Simulation summary

In the lab, GaAlO3 (alloy, R-3c) shows a band gap of 6.45 eV (film, XPS energy-loss onset). When GaAlO$_{3}$ in R32, #155 is calculated with HSE06, the calculated lowest direct bandgap is 6.173 eV.
Measurements on unstrained GaAs (sphalerite, F-43m) find a band gap of 1.42 eV (298 K). We ran LDA on GaAs in P42/mnm (+3.6% biaxial strain in the (001) plane) and found that its calculated electronic band gap is 0.00 eV.
We ran HSE06 on ε-TiO and found that its lowest optical phonon frequency at Γ (imaginary shown as negative) is 259.8 cm⁻¹.
When PtPd$_{2}$ in Cmcm, #63 (-4.5% uniaxial strain along [001], other dimensions held) is calculated with LDA (VWN), the electronic density of states near the Fermi level (within about 0.2 eV) is 1.796 states/eV per atom.
Experimentally, unstrained RuAl (Pm-3m) has a volume of 13.39 Å³/atom (diffraction). We ran rev-vdW-DF2 on CsCl-type RuAl (-2.4% uniaxial strain along [001]) and found that its volume is 13.3 Å³/atom.
We ran HSE06 on CaSn2Se3 in Immm (remark: without LO-TO splitting) and found that its highest-frequency Γ mode without LO–TO splitting is 185 cm⁻¹.
We ran r2SCAN on K2TaRuO6 in Fm-3m (remark: not the ground state; doubtful: the cells may be in different spin or electronic states, so their differences needn't come from the stated change) and found that its net spin moment is 0.29 μB per atom.
When La$_{2}$InGa$_{3}$Al$_{4}$ in Amm2, #38 is calculated with r2SCAN, the lowest optical phonon frequency at Γ (imaginary shown as negative) is 72.07 cm⁻¹.
When SrYAl$_{4}$ in F$\bar{4}$3m, #216 (-1% biaxial strain in the (110) plane) is calculated with r²SCAN+SOC, the volume is 21.3 Å³/atom.
When RbBa$_{2}$O$_{6}$At in R$\bar{3}$, #148 is calculated with r²SCAN+D3(BJ)-ATM, the hole effective mass m$_{h}$* harmonically averaged over directions is 2.049 m_0.
When MgCoO$_{2}$ in P4/mmm, #123 is calculated with HSE06 (remark: not the ground state; doubtful), the calculated electronic band gap is 1.28 eV.
We ran DD-RSH-CAM on SrZrO$_{3}$ in R$\bar{3}$, #148 and found that its calculated electronic band gap is 7.80 eV.